Simulation summary

crystal & symmetry & system & method & remark & result & experimental value \\
\hline
Nb$_8$Ir (100) surface & I4/mmm, tetragonal & 9.7 Å slab & DFT (PBEsol) & - & work function 3.9 eV & - \\
Sc$_4$BBrCl$_4$ & C2/m, monoclinic & - & HSE06 hybrid DFT & - & density of states within about 0.2 eV of the Fermi energy 0.330 states/eV per atom & - \\
HgPbGe4Se4Te2 & Cm & - & OFR2 & doubtful: it includes the strain energy of another functional's geometry & ΔE$_{mix}$ vs. P3m1 PbGe$_2$Se$_2$Te and P3m1 HgGe$_2$Se$_2$Te 6.714 meV per atom & - \\
TaPd3 & P63/mmc & - & LAK & - & cell volume per atom 16 A^3/atom & TaPd3 (I4/mmm): volume 15.01 Å³/atom (diffraction) \\
SrFe$_2$PAs & I4mm, tetragonal & neutral Fe vacancy, 25-atom supercell, referenced to the pure elements & r2SCAN meta-GGA & - & formation energy E$_f$ 0.5 eV & - \\
Ta$_2$WMn & Pmma, orthorhombic & - & r2SCAN meta-GGA & - & density of states within about 0.4 eV of the Fermi energy 0.526 states/eV per atom; VRH shear modulus G 111.5 GPa; aggregate Young's modulus Y (VRH) 291.4 GPa; polycrystalline Poisson's ratio ν (Hill average) 0.307; polycrystalline P-wave velocity 4.999 km/s; transverse elastic wave velocity in the polycrystal 2.637 km/s & - \\
In$_4$GaAs$_4$Sb & Cm, monoclinic & - & DFT (PBEsol) & without LO-TO splitting & highest phonon wavenumber at q = 0 (without LO–TO splitting) 240 1/cm & - \\
Mg$_3$YCu$_3$ (0001) surface & P6$_3$/m, hexagonal & 8.7 Å slab & DFT-LDA & - & theoretical energy gap 0.0 eV & - \\
Cd$_3$ZnS$_2$Te$_2$ & Pmm2, orthorhombic & neutral Cd vacancy (next to 4 Te), 32 atoms per supercell & HSE06 hybrid DFT & doubtful: the moment doesn't fit the electron count, so bands are partly filled on this k-mesh & theoretical widest band gap in the vicinity of the Fermi level 0.944 eV; theoretical gap between the highest occupied and lowest unoccupied levels 0.000 eV; total spin moment m$_s$ of the cell 1.5 μB; highest spin magnetic moment among all atomic sites 0.249 μB & - \\
SrLaAgS2Te & Cmcm & Bi substituting for Te, 25% Bi & PBEsol+D3 & doubtful: the k-mesh, or the interpolation on it, may be too coarse & theoretical widest band gap in the vicinity of the Fermi level 0.321 eV & - \\
InSiTe$_3$ & P$\bar{3}$1m, trigonal & atomically thin sheet, 1 layer thick & r2SCAN+D3(BJ) & - & E$_{vac}$ − E$_{CBM}$ 4.4 eV & - \\
V$_2$Ru$_3$ & I4/mmm, tetragonal & vanadium-site Zr, 1 out of 10 & DFT-LDA & doubtful: it includes the strain energy of another functional's geometry & energy of substitution 0.2 eV & - \\
Cd$_6$S$_2$SeTe$_3$ & Cm, monoclinic & - & OFR2 & - & harmonic mean of the directional hole effective masses 0.205 m₀ & - \\
ScAlTe$_3$ & R$\bar{3}$, rhombohedral & - & HSE06 hybrid DFT & doubtful: it includes the strain energy of another functional's geometry & ΔE$_{mix}$ vs. R$\bar{3}$ Sc$_2$Te$_3$ and R$\bar{3}$ Al$_2$Te$_3$ 39.64 meV per atom & - \\
CsMgTlCl6 & P312 & S substituting for Cl, 1 in 18 & HISS & - & theoretical gap between the highest occupied and lowest unoccupied levels 2.878 eV; total spin moment m$_s$ of the cell 1 μB; highest spin magnetic moment among all atomic sites 0.731 μB & - \\
Zn8SeTe7 & Cm & neutral Zn vacancy (site 4 of 6), 32-atom cell, from the pure elements & DFT (PBEsol) & doubtful & formation energy E$_f$ 2.1 eV & - \\